| Compound | Space group | experiment | Functional | Result |
|---|---|---|---|---|
| Cd2SeI2 | P-3m1 | - | r2SCAN+D4 | energy of formation -0.69 eV/atom |
| tetragonal CuO | P4/mbm | CuO (monoclinic tenorite, AF1 collinear AFM phase, C2/c): ordered moment = 0.68 μB (for Cu, neutron diffraction) | r2SCAN+U | largest atomic moment 0.66 μB; magnetisation 0.29 T; lead of parallel spins over the best other order -67 meV per magnetic atom |
| trigonal NiSi₂Sb | P3m1 | - | r2SCAN+rVV10 | volume 18.6 Å³/atom |
| orthorhombic ZrMnNi | Amm2 | - | DFT (r2SCAN) | density 7.45 g/cm³; energy above competing phases 29 meV/atom; cohesive energy 4.82 eV/atom; states at Fermi level 0.61 per eV per atom |
| La2PdSiO6 | P-1 | - | DFT (r2SCAN) | density 5.75 g/cm³; energy above competing phases 86 meV/atom; cohesive energy 6.28 eV/atom |
| tetragonal LiMnSb | P4/nmm | - | r2SCAN+rVV10 | density 4.94 g/cm³; energy above competing phases -63 meV/atom; cohesive energy 3.12 eV/atom |
| trigonal Nb₃Ge₅ | P3₁ | - | DFT (r2SCAN) | density 8.14 g/cm³; energy above competing phases 79 meV/atom; cohesive energy 5.12 eV/atom; states at Fermi level 0.43 per eV per atom |
| orthorhombic La₂TiO₅ | Pnma | - | DFT (r2SCAN) | energy of formation -3.68 eV/atom |